At the DFT (PBEsol) level, GaBAsSb(11-20) surface (R3m) (3.8 Å slab) shows a surface energy γ of 0.65 J/m^2. According to DFT (PBE), Pd3Co(111) surface (Pm-3m) (6.7 Å slab) has a net magnetization of 0.77 μB/atom. At the HSEsol level, substitutional S on the Se site (S_Se) (site 1 of 2) in Na5H7Se4O18 (P-1) (1 of 4 replaced) shows a calculated largest Eg near the Fermi energy of 5.506 eV and a calculated E_gap (HOMO-LUMO) of 5.506 eV. According to DFT (PBE), NiIrTi2Si2 (P2_1/m) has an enthalpy of formation of -0.90 eV/atom. At the HSE06@PBE level, a sheet of Hf2ZrSe6 (P-31m) (1 layer) shows a calculated direct gap Eg,dir of 2.293 eV. At the DFT (PBE) level, a neutral Zn antisite on the Cd site (Zn_Cd) (site 5 of 5) in ZnCd5SSe5 (Pm) (supercell size: 24 atoms) shows an average nearest-neighbor outward relaxation at the defect site of -0.140 Å and a maximum displacement of a host atom from its unrelaxed position of 0.158 Å. According to PBE+D3(BJ), HgK2O2 (I4/mmm) has a calculated largest Eg near the Fermi energy of 2.156 eV and a calculated E_gap (HOMO-LUMO) of 2.156 eV. At the DFT (PBEsol) level, substitutional Cl on the O site (Cl_O) (site 2 of 4) in Zn2CdO3 (R3) (1 of 12 replaced) shows a calculated E_gap (HOMO-LUMO) of 0.000 eV. At the SevenNet-l3i5 (machine-learned potential) level, a neutral Si antisite on the Ge site (Si_Ge) in WGeSi (I4mm) (27-atom cell, chemical potentials of the pure elements) shows a formation energy of -0.59 eV. According to DFT (PBE), substitutional Mn on the Ru site (Mn_Ru) in Al4CuRu (P4/nmm) (1 of 4 replaced) has an a-axis lattice constant of 4.112 Å, a c of 11.78 Å, an average distance from the impurity site to the 8 nearest atoms of 2.551 Å and a relative change in volume per atom of 0.193 %. According to DFT (PBE), a neutral vacant Te site (Va_Te) in ordered CdTe0.5Se0.5 (P-4m2) (supercell size: 32 atoms) has a calculated largest Eg near the Fermi energy of 0.898 eV and a calculated E_gap (HOMO-LUMO) of 0.898 eV. According to DFT (PBE), substitutional B on the Si site (B_Si) (site 2 of 7) in ordered Sn0.0625Si0.4375Ge0.5 (P1) (1 of 14 replaced) has an a-axis lattice constant of 3.943 Å, a unit-cell edge length b of 6.904 Å, a c of 13.80 Å, an average distance from the impurity site to the 4 nearest atoms of 2.150 Å and a relative change in volume per atom of -2.742 %. At the rev-vdW-DF2 level, a sheet of SnPS3 (R-3) (1 layer) shows an electron affinity (EA) of 4.27 eV. At the DFT (PBEsol) level, HInO2(100) surface (Pmn2_1) (6.6 Å slab) shows a z_max − z_min of the slab's atomic positions of 5.305 Å and a minimum interatomic distance of 1.072 Å. At the DFT (PBE) level, pyrite-type PtSb2(001) surface (Pa-3) (13.1 Å slab) shows an electron affinity (EA) of 4.53 eV. At the DFT (PBEsol) level, ordered Si0.5Ge0.5(11-20) surface (R-3m) (H-terminated 7.9 Å slab) shows a valence band maximum below the vacuum level of 4.55 eV. At the DFT (PBE) level, chalcopyrite ZnGeP2(110) surface (I-42d) (3.9 Å slab) shows a surface energy γ of 0.58 J/m^2. At the r2SCAN meta-GGA level, a neutral vacant K site (Va_K) in KCsBrI (Pmm2) (biaxially strained by +1% in the (100) plane (ordered-cell indices), supercell of 32 atoms) (remark: doubtful) shows a total spin moment per cell of 0.994 μB. At the PW91 level, CuTa (R-3m) shows an average DOS within approximately ±0.4 eV of the Fermi level of 0.745 states/eV per atom. According to r2SCAN+rVV10, neutral interstitial Te (Te_i) in Sb2SeTe2 (R3m) (supercell size: 35 atoms) has a calculated E_gap (HOMO-LUMO) of 0.000 eV. At the DFT (PBE) level, a neutral vacant Co site (Va_Co) in B2 AlCo (Pm-3m) (supercell size: 32 atoms) shows an average DOS within approximately ±0.4 eV of the Fermi level of 0.447 states/eV per atom. At the revPBE level, a (010)-oriented slab of FeSb2 (thickness ≈ 10 Å, Sn substituted for the outermost Sb) shows a calculated E_gap of 0.00 eV. In the lab, AlN (P63mc) shows an ionisation energy of 9.5 eV (air-exposed epitaxial film, unchanged after sputter and anneal, synchrotron ARUPS). At the DFT-LDA level, B1 AlN(001) surface (6.1 Å slab) shows a valence band maximum below the vacuum level of 5.16 eV. At the PET-OMAD-S (machine-learned potential) level, NbZrCN (P3m1) shows an average volume per atom of 11.4 Å^3/atom. At the PW91 level, the (001) surface of NaLuO2 (I41/amd) (5.0 Å film) shows a valence band maximum below the vacuum level of 4.55 eV. At the DFT-LDA level, BiSbTe3 (P2/m) (remark: doubtful: the gap is so narrow that the bands may be crossed or inverted) shows a calculated E_gap of 0.08 eV. Experimentally, Mn2ZnO4 (spinel, I41/amd) has a band gap of 1.7 eV (p-type). At the r2SCAN0 level, a neutral Li interstitial (Li_i) in spinel Mn2ZnO4 (supercell size: 28 atoms) (remark: not the ground state; doubtful: the step to a band edge, which was taken from another method's bands, may not hold here) shows a calculated largest Eg near the Fermi energy of 1.614 eV and a calculated E_gap (HOMO-LUMO) of 0.000 eV. At the DFT (PBEsol) level, a neutral vacant Ge site (Va_Ge) (next to 4 Ge) in GeSi2 (P3m1) (supercell size: 36 atoms) (remark: doubtful) shows a total spin moment per cell of 0.271 μB and a largest on-site spin moment of 0.046 μB. According to MACE-MPA-0 (machine-learned potential), MgZn2O3 (Imm2) has an average volume per atom of 12.3 Å^3/atom. Experiment gives YAs (Fm-3m) a volume of 24.21 Å³/atom (diffraction). At the MACE-MPA-0 (machine-learned potential) level, rock-salt YAs (Fm-3m) shows an average volume per atom of 24.9 Å^3/atom. At the DFT (PBEsol) level, NiCo2Fe3(110) surface (P4/mmm) (4.1 Å slab) shows an average DOS within approximately ±0.2 eV of the Fermi level of 0.706 states/eV per atom and a largest on-site spin moment of 2.946 μB. At the optB86b-vdW+U level, V substituting for Mo (next to 3 S and 3 Se) in W2Mo2S7Se (P3m1) (16.7% V) (remark: doubtful) shows a total spin moment per cell of 0.239 μB and a largest on-site spin moment of 0.277 μB.